formula	symmetry	case	method	remark	result	expt.
4H-silicon carbide	-	at 5 GPa	HSE06	-	calculated smallest direct gap 4.436 eV	SiC (cubic, F-43m) at ambient pressure: smallest direct gap 6.0 eV (300 K)
NbSiC2	P3m1, no. 156	-2.4% uniaxial strain along [0001]	r²SCAN	-	volume 12.1 Å³/atom	-
Sc2YAl3O9	Cmmm, no. 65	at 4 GPa	vdW-DF-cx	-	calculated band gap 1.65 eV	-
cubic silver oxide	-	-	r²SCAN	-	volume 17.9 Å³/atom	volume 17.98 Å³/atom (diffraction)
VW3CN3	P3m1, no. 156	-	PET-MAD-S 1.6 (machine-learned potential)	-	lowest optical phonon at the zone centre (negative if imaginary) 75.29 cm⁻¹	-
ZrHf2TiS8	C222	-	PET-OMAD-S (machine-learned potential)	-	volume 21.6 Å³/atom	-
Mo3Fe3N	Fd-3m, no. 227	-3% uniaxial strain along [110]	r2SCAN+rVV10	not the ground state	magnetic moment 1.02 μB/atom	-
ZrTi4N5	I4/m	-	PBE	-	density of states within about 0.2 eV of the Fermi level 0.427 states/eV per atom	-
NaNbS3	R3c	-	PBE	doubtful: the cell is unstable against strain in DFT	elastic constant C11 79.56 GPa; elastic constant C12 43.42 GPa; elastic constant C13 29.05 GPa; elastic constant C33 54.04 GPa; elastic constant C44 -1.08 GPa	-
Y2Sc2BN5	I4/mmm, no. 139	-	PBE	-	density of states within about 0.2 eV of the Fermi level 0.049 states/eV per atom	-
TiWO5	Pmc2_1, no. 26	+2.25% shear strain between [001] and [010]	PET-OMat-S (machine-learned potential)	-	energy relative to the unstrained cell 0.515 meV/atom; shear stress 0.478 GPa	-
Sn3GeSe8	P2/m, no. 10	-	MACE-MPA-0+D3(BJ) (machine-learned potential)	-	shear modulus (Hill average) 15.32 GPa; Young's modulus (Hill average) 38.55 GPa	-
2H-tin disulfide	P-3m1, no. 164	+2.4% biaxial strain in the (0001) plane	PBE+D3(BJ)	doubtful	mean electronic relative permittivity 8.579	unstrained SnS2 (P-3m1): electronic permittivity 5.7 (along c, infrared reflectivity)
orthorhombic LaScO3	Pnma	+4.5% uniaxial strain along [100]	r²SCAN	-	calculated band gap 4.35 eV	unstrained LaScO3 (Pnma): band gap 6.0 eV (onset of optical conductivity)
SrCaZr2O6	Cmmm	-	PBE	-	hole mass (harmonic mean over directions) 1.292 m_e	-
PtNiAgCu5	Pmm2	-	PBEsol	-	volume 12.4 Å³/atom	-
Ag2O3 (silver(III) oxide)	Fdd2, no. 43	+1.6% uniaxial strain along [001]	HSE06@PBE	-	calculated smallest direct gap 1.884 eV	-
ZnHfP2	R3m, no. 160	at 1 GPa	HSE06@PBE	-	calculated band gap 1.24 eV	-
GaBi (gallium bismuthide)	R-3m, no. 166	-	PBEsol	-	density of states within about 0.2 eV of the Fermi level 0.543 states/eV per atom	-
Cu (copper)	-	-	PBE	-	density of states within about 0.2 eV of the Fermi level 0.293 states/eV per atom; mean Fermi velocity 11.26 10⁵ m/s	-
FeNiBi2	Cmmm, no. 65	+2.4% uniaxial strain along [100]	PBEsol	-	longest distance from Ni to its first shell of neighbours 2.786 Å; mean transverse strain -0.837 %	-
GeSi5N8	R-3m, no. 166	+0.75% biaxial strain in the (0001) plane	PBEsol	-	static dielectric constant 13.5	-
TiSi3O8	P3, no. 143	-	r²SCAN	-	formation energy -3.08 eV/atom	-
Ti4Co5Ni	P4/mmm, no. 123	-	PBE	doubtful	density of states within about 0.2 eV of the Fermi level 1.086 states/eV per atom; largest spin moment on one atom 0.980 μB	-